According to r2SCAN, a neutral hafnium vacancy defect (next to 2 C and 4 N) in Hf2CN [No. 123] (32-atom host supercell) has a mean outward displacement of first-shell atoms from the defect site of 0.111 Å and a largest host-atom relaxation distance of 0.116 Å. At the LDA level, a sheet of 4H-CdI2 [P63mc] (3 layers) shows an electron band mass of 0.39 mₑ. According to LDA, indium substituting for aluminum (site 1 of 3) in Al2O3 (aluminum(III) oxide) [No. 148] (1 of 16 replaced) has a unit cell dimension a of 4.847 Å, a lattice parameter c of 13.40 Å, a doped-site bond distance d_avg, averaged over the 6 nearest neighbours of 2.087 Å and a change in cell volume per atom of 3.394 %. At the HSE06@PBE level, a sheet of SnSSe [C2/m] (2 layers) shows a theoretical band gap of 1.5 eV. As measured, SnSSe (alloy, P-3m1) has a band gap of 1.59 eV (nanostructure, diffuse reflectance). At the PBE+D3(BJ) level, arsenic substituting for selenium (site 1 of 2) in InGa3Te2Se2 [No. 156] (doped with 12.5% arsenic) (remark: doubtful: the moment doesn't fit the electron count, so bands are partly filled on this k-mesh) shows a total spin magnetic moment of the cell of 0.549 Bohr magnetons and a maximum spin magnetic moment on a single atom of 0.040 Bohr magnetons. According to PBEsol, the (110) facet of chalcopyrite cadmium tin diarsenide [No. 122] (8.6 Å thick film) has an avg. NN distance rNN of 2.598 Å, a distance between the top and bottom atomic planes of the slab of 7.331 Å and a minimum nearest-neighbour distance of 2.535 Å. At the PBE level, a neutral fluorine vacancy defect (3-fold site) in MgF2 (magnesium difluoride) [No. 74] (24-atom host supercell) shows a theoretical largest eigenvalue gap in the neighborhood of the Fermi level of 4.916 eV and a theoretical electronic gap between occupied and empty levels of 0.541 eV. When undoped MgF2 (P42/mnm) is measured, the optical gap is 11.8 eV (single crystal, approximate one-photon absorption edge). According to PBE+D3(BJ), WReS2TeSe [No. 6] (remark: doubtful: the cell and its end members may not have kept one structure) has an energy relative to the composition-weighted average of WReS2Se2 and WReS2Te2 in their Pm forms of -6.679 meV atom⁻¹. At the PBE level, cadmium substituting for lithium in Li2BaSrF6 [No. 123] (doped with 25% cadmium) shows a total spin magnetic moment of the cell of 0.993 Bohr magnetons and a maximum spin magnetic moment on a single atom of 0.177 Bohr magnetons. According to PBE, the (11-20) facet of CdSe (cadmium(II) selenide) [No. 194] (6.1 Å thick film) has a theoretical band gap of 1.0 eV. In the lab, bulk CdSe (hexagonal (α)) shows a band gap of 1.7 eV (direct). According to HSE06@PBE, a two-dimensional crystal of SnPtS2Se2 [No. 12] (2 monolayers) has a conduction band minimum below the vacuum level of 4.7 eV. At the PBEsol level, lead substituting for silver in Li4AgInSn2 [No. 166] (1 of 4 replaced) shows a density of states N(E) averaged over approximately EF ± 0.4 eV of 0.312 states/eV per atom. According to PBEsol, AlGaNP [No. 31] has a cell volume per atom of 15 Å^3/atom. At the PBE+U level, ZrTi3S8 [Cmmm] shows a cell volume per atom of 21 Å^3/atom. According to PW91, nitrogen substituting for oxygen in zircon-type lanthanum(III) phosphate (1 of 24 replaced) has a theoretical largest eigenvalue gap in the neighborhood of the Fermi level of 3.126 eV and a theoretical electronic gap between occupied and empty levels of 0.604 eV. In the lab, undoped LaPO4 (P21/c) shows an optical gap of 8.0 eV (host exciton creation energy near 10 K). At the PBE level, the (010) surface of Ag2CuSn [P21/m] (7.0 Å film) shows a surface formation energy of 0.7 J m⁻². According to MS2, a two-dimensional crystal of HfNbSe4 (remark: doubtful) has a density of states N(E) averaged over approximately EF ± 0.4 eV of 0.426 states/eV per atom. At the LDA level, HfZrO4 (hafnium zirconate) [No. 14] shows a theoretical minimum direct band gap of 3.675 eV. At the vdW-DF-cx level, Al3B3N3Sb2P [No. 189] (remark: doubtful: it includes the strain energy of another functional's geometry) shows an energy relative to the composition-weighted average of AlBNP and AlBNSb in their P-6m2 forms of -49.82 meV atom⁻¹. At the LDA level, Ge4SSe2Te [Pm] shows a theoretical largest eigenvalue gap in the neighborhood of the Fermi level of 0.667 eV and a theoretical electronic gap between occupied and empty levels of 0.667 eV. According to PBEsol, a neutral arsenic-on-thallium antisite in Sr2TlAsI2 [No. 187] (biaxial ε∥ = +0.75%, (0001) plane in the ordered lattice's basis, cell size 24 atoms) (remark: doubtful: the moment doesn't fit the electron count, so bands are partly filled on this k-mesh) has a total spin magnetic moment of the cell of 2.221 Bohr magnetons and a maximum spin magnetic moment on a single atom of 1.112 Bohr magnetons. At the r2SCAN level, the (110) facet of Co (cobalt metal) [No. 225] (6.2 Å thick film) shows a magnetization M of 1.9 Bohr magnetons per atom. At the PBE level, copper substituting for cadmium (next to 1 S and 3 Se) in HgCd2S2Se [No. 156] (1 of 8 replaced) shows a ΔE_sub of 1.5 eV. According to HSE06, the (100) facet of BVS4 [No. 82] (5.0 Å thick film) has a theoretical band gap of 1.6 eV. At the PBE level, oxygen substituting for phosphorus in GaP (gallium monophosphide) (1 of 16 replaced) shows a unit cell dimension a of 5.465 Å, a doped-site bond distance d_avg, averaged over the 4 nearest neighbours of 2.164 Å and a change in cell volume per atom of -2.181 %. At the r2SCAN level, a neutral nickel-on-iron antisite in FeCoNi [No. 156] (27-atom host supercell) shows a density of states N(E) averaged over approximately EF ± 0.4 eV of 0.969 states/eV per atom, a spin polarization ratio near the Fermi energy of -72.88 %, a total spin magnetic moment of the cell of 46.42 Bohr magnetons and a maximum spin magnetic moment on a single atom of 2.922 Bohr magnetons. According to r²SCAN+rVV10, Hf6CN3 [No. 6] has a density of states N(E) averaged over approximately EF ± 0.4 eV of 0.376 states/eV per atom. According to PBEsol, the (11-20) facet of ferroelectric lithium metaniobate [No. 161] (10.3 Å thick film) has an E_vac − E_VBM of 7.0 eV. At the r2SCAN level, the (001) surface of GeSiO4 [P21] (7.0 Å film) shows an avg. NN distance rNN of 1.622 Å, a distance between the top and bottom atomic planes of the slab of 6.411 Å and a minimum nearest-neighbour distance of 1.613 Å. At the PBEsol level, the (001) facet of Cu2GaAlO4 [No. 58] (7.3 Å thick film) shows a surface formation energy of 1.3 J m⁻². According to HSE06, arsenopyrite-type RuSbTe [No. 14] has a theoretical minimum direct band gap of 1.307 eV. Experiment gives it a band gap of 0.5 eV (thermal gap, from data above 500 K, resistivity vs temperature). At the PBEsol level, Li2CaTa2O7 [I4/mmm] shows a cell volume per atom of 12 Å^3/atom.